First-principles data

formula; symmetry; system; method; remark; result; experiment
VP₄; No. 12; -; vdW-DF3-opt1; -; volume 15.5 Å3/atom; -
ScIn₂AlN₄; No. 25; -; r2SCAN+D3(BJ)-ATM; -; reciprocal of the direction-averaged inverse hole effective mass 0.533 m_0; -
RbLiCdF6; P312; -; HSE03; -; DOS within ~0.2 eV of EF 0.961 states/eV per atom; -
LaNaOTe; P4/nmm; on the lattice of LaNaOSe; HSE; -; computed Eg^dir 3.263 eV; -
SrRh₂Sn₂; No. 139; -; GGA-PBEsol; -; "lowest ω_opt(Γ) (< 0 if imaginary) 89.29 cm^-1; phonon-limited basal-plane resistivity at 300 K 25.77 μΩ·cm; c-axis resistivity due to electron-phonon scattering at 300 K 12.57 μΩ·cm; electron-phonon coupling strength λ 0.239; mean free path of electrons at 300 K 11.81 nm"; -
Hf₃TeS₂H₃Br₃; No. 8; -; RPA@r2SCAN; -; enthalpy of mixing ΔH_mix from the R3m end members HfSHBr and HfTeHBr 6.937 meV/atom; -
YZnNS; No. 166; -; B3LYP; -; computed Eg^dir 2.243 eV; -
Cd₄SnGeO₈; No. 12; -; r²SCAN; -; computed Eg^dir 0.834 eV; -
V₄WRu; No. 65; ε_biax = -1% in the (001) plane; PET-MAD-S 1.6 (machine-learned potential); -; "E_strain 2.403 meV/atom; average in-plane normal stress (+ tensile, − compressive) -2.776 GPa"; -
MgMoPd6; P4/mmm; -; r²SCAN; -; volume 15.0 Å3/atom; -
Cr3Si; Pm-3n; -2.4% biaxial strain in the (110) plane; PET-OMat-S (machine-learned potential); -; volume 11.1 Å3/atom; unstrained Cr3Si (Pm-3n): volume 11.81 Å³/atom (diffraction)
La₃Ni₂Au; No. 123; -; HSE; -; volume 23.7 Å3/atom; -
CsRbAu₂F₈; No. 44; -; r²SCAN; doubtful: two programs disagree under PBEsol; "average distance from each atom to its closest neighbor 2.090 Å; unit-cell edge length a 5.321 Å"; -
Pt₂P₃N; No. 4; under uniaxial strain of -3% in the [010] direction; r²SCAN; -; "E_strain 15.34 meV/atom; axial stress under uniaxial loading (tensile positive) -11.89 GPa"; -
zincblende BeSe; No. 216; -; SevenNet-l3i5+D3(BJ) (machine-learned potential); -; volume 16.8 Å3/atom; -
YAu3B2; P6/mmm; on the lattice of YIr3B2; LDA; -; DOS within ~0.2 eV of EF 0.472 states/eV per atom; -
SrGeCl6; Fm-3m; -; r²SCAN; -; "lowest ω_opt(Γ) (< 0 if imaginary) -52.48 cm^-1; average electronic part of the relative permittivity 2.590; mean long-wavelength refractive index 1.609; double refraction (ne − no) 0.000"; -
Sc2InAlN4; Pm; -2% uniaxial strain along [010]; GGA-PBEsol; -; "E_strain 2.532 meV/atom; axial stress under uniaxial loading (tensile positive) -3.107 GPa"; -
Ti₃NiRh₂; No. 123; -; LDA; -; volume 13.6 Å3/atom; -
IrPdCuAl; F-43m; -; GGA-PBEsol; -; volume 13.2 Å3/atom; -
MgHgSn₂As₄; No. 82; -; HISS+SOC; -; computed energy band gap 0.69 eV; -
Ta₂CTe₂; No. 166; keeping the Ta₂CSe₂ lattice; rVV10; -; computed energy band gap 0.00 eV; -
Mg₂AlNbO₆; No. 225; -; DD-PBE0; -; computed energy band gap 3.56 eV; -
LuYTa₂O₈; No. 3; keeping the LaYTa₂O₈ lattice; r²SCAN; -; "average distance from each atom to its closest neighbor 1.998 Å; mean distance d_avg of the 8 nearest atoms from the Lu site 2.447 Å"; -
Be₂C₃; No. 58; under uniaxial strain of +2.4% in the [010] direction; r²SCAN; -; volume 8.3 Å3/atom; -
AlGaSSe₂; No. 160; -; optB88-vdW; -; volume 22.5 Å3/atom; -
K2VI3F; Immm; -; LDA+U; -; computed energy band gap 1.44 eV; -
cubic SnO₂; No. 205; -; LDA; without LO-TO splitting; highest optical phonon frequency at Γ 638 cm^-1; SnO2 (rutile, P42/mnm): highest zone-centre phonon 779.5 cm⁻¹ (powder, 80 K, Raman spectroscopy)
RbHI₂; No. 140; keeping the CsHI₂ lattice; sX-LDA; -; lowest ω_opt(Γ) (< 0 if imaginary) 24.49 cm^-1; -
InGa2P2As; I-4m2; at 1.5 GPa; PET-OMat-S (machine-learned potential); -; volume 23.1 Å3/atom; -
CaPbO₂S; No. 99; -; rMS-RPBEl; -; DOS within ~0.2 eV of EF 0.206 states/eV per atom; -
MgZnAl; No. 107; -; PET-MAD-S 1.6 (machine-learned potential); without LO-TO splitting; highest optical phonon frequency at Γ 248 cm^-1; -